Task: estimate the SevenNet-l3i5 (machine-learned potential) result for the thorium nickel germanide ThNi₂Ge₂ [#139] ((001) plane strained biaxially by +1.5%).
Answer: volume 17.2 Å³ per atom

Task: estimate the PET-OMat-S (machine-learned potential) result for Ta3Ir2Co6Al [Cm].
Answer: volume 13.4 Å³ per atom

Measurements on unstrained CdO4S (Pmn21) find a volume of 12.12 Å³/atom (diffraction).
Q: What does PET-OMat-S (machine-learned potential) give for α-CdO₄S [#31] ((100) plane strained biaxially by +2%)?
A: The volume is 13.4 Å³ per atom.

Task: estimate the SevenNet-l3i5 (machine-learned potential) result for the magnesium copper gallium oxide Mg₄CuGaO₆ [#10] (P = 4 GPa).
Answer: volume 9.6 Å³ per atom

Q: What does PBE+U give for Mg23Eu6C [Fm-3m]?
A: The volume is 26.5 Å³ per atom.

Task: estimate the MACE-MPA-0 (machine-learned potential) result for HfTaNb5N7 [Cm].
Answer: volume 11.2 Å³ per atom

Q: What does LDA give for the gallium antimonide GaSb [#205] (P = 2 GPa)?
A: The volume is 24.6 Å³ per atom.

Task: estimate the LDA result for ZnAl2GeO6 [P-6m2] (at 3 GPa).
Answer: volume 9.8 Å³ per atom

Q: What does PBE+D4+U give for the cesium copper aluminum bromide Cs₂CuAlBr₆ [#225]?
A: The volume is 29.2 Å³ per atom.

Task: estimate the LDA result for the tin zirconium germanide Sn₄ZrGe₃ [#156].
Answer: volume 29.6 Å³ per atom

Experiment gives Rb2SnI6 (Fm-3m) a volume of 43.36 Å³/atom (diffraction).
Q: What does PBE give for Rb2SnI6 [Fm-3m]?
A: The volume is 46.6 Å³ per atom.

Q: What does MACE-MPA-0 (machine-learned potential) give for K2NaFeF6 [Fm-3m]?
A: The volume is 15.4 Å³ per atom.

Experiment gives unstrained AsIn (F-43m) a volume of 27.79 Å³/atom (diffraction).
Task: estimate the LDA result for wurtzite AsIn [#186] ((0001) plane strained biaxially by -1.5%).
Answer: volume 26.9 Å³ per atom

Q: What does PBE give for AsClCuGa [#24]?
A: The volume is 23.2 Å³ per atom.

Q: What does LDA give for ordered In₀.₇₅Ga₀.₂₅Te₀.₈₇₅S₀.₁₂₅ [#38]?
A: The volume is 27.8 Å³ per atom.

Task: estimate the CHGNet 0.3.0 (machine-learned potential) result for Cd2InSbO2 [I4/mmm] (at 7.5 GPa).
Answer: volume 18.0 Å³ per atom

Task: estimate the SCAN result for As₂B₅P₃ [#160].
Answer: volume 12.4 Å³ per atom

Q: What does PW91 give for intermetallic Ni₄PdCuSn₂ [#166]?
A: The volume is 14.0 Å³ per atom.

Task: estimate the MACE-MPA-0 (machine-learned potential) result for ordered Sn₀.₂₅Si₀.₇₅O₂ [#71] ((010) plane strained biaxially by -1.5%).
Answer: volume 9.0 Å³ per atom

Task: estimate the LDA result for C₈Si₇Ti [#156].
Answer: volume 10.5 Å³ per atom

Q: What does MACE-MPA-0+D3(BJ) (machine-learned potential) give for the lead zirconium titanium oxide Pb₃ZrTi₂O₉ [#6]?
A: The volume is 13.6 Å³ per atom.

Task: estimate the PBEsol result for intermetallic Ni₅AgSn₂ [#38] (P = 5 GPa).
Answer: volume 13.0 Å³ per atom

Task: estimate the PBE result for ordered Zr₀.₂₅Ti₀.₇₅Si [#6].
Answer: volume 15.7 Å³ per atom

Q: What does PBEsol give for the yttrium titanium cobalt oxide Y₂TiCoO₆ [#225]?
A: The volume is 10.7 Å³ per atom.

Task: estimate the PBEsol result for the titanium ruthenium oxide TiRuO₃ [#161] (P = 2.5 GPa).
Answer: volume 9.9 Å³ per atom

Task: estimate the SevenNet-l3i5 (machine-learned potential) result for the scandium ruthenium aluminum oxide Sc₂RuAlO₆ [#123].
Answer: volume 10.6 Å³ per atom

Q: What does MEAM (force field) give for Ti5Co11 [P4mm] (-0.8% biaxial strain in the (100) plane)?
A: The volume is 11.9 Å³ per atom.

In the lab, Ru (P63/mmc) shows a volume of 13.55 Å³/atom (diffraction).
Q: What does r2SCAN+rVV10 give for face-centered cubic Ru?
A: The volume is 13.5 Å³ per atom.

Q: What does PBEsol give for the potassium lithium bismuth iodide K₂LiBiI₆ [#225]?
A: The volume is 41.3 Å³ per atom.

Experiment gives unstrained Sr2ZnWO6 (P21/c) a volume of 12.52 Å³/atom (diffraction).
Q: What does WC give for Sr2ZnWO6 [P21/c] (-0.75% biaxial strain in the (001) plane)?
A: The volume is 12.4 Å³ per atom.

Task: estimate the MACE-MPA-0 (machine-learned potential) result for ordered EuGa₀.₅Al₁.₅ [#166] ((0001) plane strained biaxially by -0.75%).
Answer: volume 21.5 Å³ per atom

Q: What does r2SCAN give for Al₂CGeMg [#156]?
A: The volume is 15.3 Å³ per atom.